DFT (r2SCAN) predicts that an Y-for-Sc substitution in intermetallic Sc2MoGa5 in I4mm (1/8 substitution) has a substitution energy of 0.26 eV.

r2SCAN+D4 gives a (010) slab of SrSO3 (strontium sulphite) in P21/m (thickness t = 10.5 Å) (remark: doubtful: it includes the strain energy of another functional's geometry) a surface energy σ of 0.75 J m⁻².

HSE12s predicts that BaLi2SiSTeSe2 in Cm has a theoretical band gap of 2.33 eV.

DFT (r2SCAN) gives a Sc-for-Cu substitution (site 1 of 2) in enargite-type copper(I) tetrathiophosphate (1/12 substitution) a theoretical largest gap near EF of 1.026 eV and a theoretical HOMO-LUMO energy gap ΔEHL of 1.026 eV.

DFT (r2SCAN) gives CuGaSTe in Cc an E_f of -0.50 eV per atom.

DFT (LDA) predicts that Cl substituting for O (site 2 of 3) in alpha-BaZrP2O8 in C2/m (1 in 32) (remark: doubtful: it includes the strain energy of another functional's geometry) has a substitution energy of 4.50 eV.

DFT (r2SCAN) gives the tungsten titanium vanadium oxide W2TiVO8 in Imm2 a unit cell dimension a of 6.717 Å, a length of lattice vector b of 6.732 Å and a c of 5.647 Å.

MS-B86bl gives intermetallic Rh2Pt in P-3m1 a density of states within about 0.4 eV of the Fermi energy of 1.452 states/eV per atom.

DFT (r2SCAN) predicts that a (100) slab of platinum palladium boride Pt2PdB in Cmcm (thickness t = 8.4 Å) has a density of states within about 0.2 eV of the Fermi energy of 0.528 states/eV per atom.

hybrid DFT (HSE06) gives a (001) slab of hafnium titanium oxide Hf2TiO6 in P42/mnm (thickness t = 14.0 Å) a VBM depth below vacuum of 5.51 eV.

hybrid DFT (HSE06) gives AlSb (aluminium antimonide) a theoretical largest gap near EF of 1.773 eV and a theoretical HOMO-LUMO energy gap ΔEHL of 1.773 eV. In experiments on AlSb (F-43m), the band gap is 1.6 eV.

r2SCAN+SOC gives Ba substituting for Sr (site 2 of 2) in Sr3ScTa2O9 in P-3m1 (1 in 6) a density of states within about 0.4 eV of the Fermi energy of 0.186 states/eV per atom.

HISS predicts that a (100) film of CaRuSn (about 9 Å thick (on the ordered crystal's own axes), with Cd for the outermost Ca) has a theoretical band gap of 0.00 eV.

DFT (PBEsol) gives intermetallic SrZnIn2Sn in I4mm a density of states within about 0.2 eV of the Fermi energy of 0.252 states/eV per atom.

hybrid DFT (HSE06) predicts that a (11-20) slab of cesium manganese indium chloride CsMnInCl6 in P312 (thickness t = 6.5 Å) has a VBM depth below vacuum of 7.69 eV.

r2SCAN+D3(BJ) gives a two-dimensional structure of At2Br in C2 (4 monolayers) a CBM effective mass of 0.56 m_e.

hybrid DFT (HSE06) predicts that a neutral C interstitial in SrW4O12 in Im-3m (34-atom cell) (remark: doubtful: the cell's symmetry or starting geometry may have kept it from a lower structure) has a density of states within about 0.4 eV of the Fermi energy of 0.189 states/eV per atom.

HSE12s gives the intermetallic Pd6CuAl2(100) surface in Fmmm (thickness t = 4.0 Å) a theoretical band gap of 0.00 eV.

hybrid DFT (HSE06) predicts that a thin film exposing the (010) face of intermetallic CaMg5Sn6 (approximately 14 Å in thickness, {110}-oriented in the parent tetragonal frame, lithium in place of the outermost magnesium) (remark: doubtful) has a work function Φ of 3.67 eV.

DD-RSH-CAM predicts that the niobium molybdenum rhenium telluride NbMo2ReTe8 in Pmm2 has a theoretical largest gap near EF of 0.942 eV and a theoretical HOMO-LUMO energy gap ΔEHL of 0.942 eV.

PET-OMat-S (machine-learned potential) gives a Ta-for-Mg substitution in NiAs-type magnesium telluride (1/36 substitution) a substitution energy of 2.80 eV.

DFT (LDA) predicts that rhombohedral trinickel carbide has a density of states within about 0.4 eV of the Fermi energy of 0.629 states/eV per atom.

hybrid DFT (HSE06) predicts that the (11-20) surface of LaPd2Ga in R-3m (13.1 Å film) (remark: doubtful: it includes the strain energy of another functional's geometry) has a surface energy σ of 1.14 J m⁻².

WC gives an As-for-O substitution in CdO (cadmium monoxide) in Fm-3m (As doping level: 12.5%) a density of states within about 0.4 eV of the Fermi energy of 0.279 states/eV per atom.